Simulation summary

Formula	Space group	Case	Theory	Remark	Volume [Å^3/atom]	experiment
TiNiGe half-Heusler	-	-	PET-OMAD-S (machine-learned potential)	-	15	-
SiGe	Pmma, #51	-1.5% biaxial strain in the (001) plane	LAK	-	22	-
half-Heusler titanium cobalt antimonide	F-43m, #216	+1.2% biaxial strain in the (001) plane	PBEsol	-	17	-
rock-salt lanthanum monosulfide	Fm-3m, #225	-	RPBE	-	26	volume = 25.08 Å³/atom (diffraction)
Ga2PAs	R-3m, #166	-	PBEsol	-	18	-
TiWN	P4/nmm	-	PET-MAD-S 1.6 (machine-learned potential)	-	12	-
CsCl-type YTl	Pm-3m, #221	-	r2SCAN	-	27	volume = 26.39 Å³/atom (diffraction)
cubic aluminum phosphide	-	-	optB86b-vdW	-	21	-
2H-LiNbS2	-	at 12 GPa	PET-OMat-S (machine-learned potential)	-	14	LiNbS2 (P63/mmc) at ambient pressure: volume = 15.49 Å³/atom (diffraction)
Pb2SnSe2Te	I4/mmm	-	PET-MAD-S 1.6 (machine-learned potential)	-	31	-
zinc-blende cadmium sulfide	F-43m, #216	-1.5% biaxial strain in the (111) plane	Stillinger-Weber (force field)	-	24	unstrained CdS (F-43m): volume = 24.81 Å³/atom (diffraction)
CaNi2Ge2	I4/mmm, #139	-	LDA	-	16	-
L10 titanium aluminide	-	-1.5% biaxial strain in the (001) plane	r2SCAN	-	16	-
wurtzite silicon carbide	-	-	revPBE	-	11	volume = 10.34 Å³/atom (diffraction)
rock-salt zirconium carbide	-	at 4 GPa	PBEsol	-	13	ZrC (Fm-3m) at ambient pressure: volume = 12.98 Å³/atom (298 K, diffraction)
CsCl-type PdCa	-	-	PBEsol	-	21	-
RuSe2	Pa-3	at 6 GPa	PET-OMAD-S (machine-learned potential)	-	17	RuSe2 (Pa-3) at ambient pressure: volume = 17.41 Å³/atom (diffraction)
InGaTe2	P4/mmm, #123	-	MACE-MPA-0 (machine-learned potential)	-	28	-
tetragonal tungsten monoboride	-	-	PBEsol	-	10	volume = 10.27 Å³/atom (diffraction)
α-tin	-	-	PBE+D3(BJ)	-	36	volume = 34.19 Å³/atom (diffraction)
TiF2	Fm-3m	-	LDA	-	11	volume = 11.42 Å³/atom (diffraction)
Hf2ZrC2N	P3m1, #156	-	PBEsol	-	12	-
ZrO2 (zirconia)	P42/nmc, #137	-	rigid-ion Morse (force field)	doubtful: this method may have relaxed the cell to another structure than the given one	11	volume = 11.13 Å³/atom (diffraction)
A-type lanthanum oxide	-	+1% uniaxial strain along [11-20]	PET-MAD-S 1.6 (machine-learned potential)	-	16	unstrained La2O3 (Ia-3): volume = 18.62 Å³/atom (diffraction)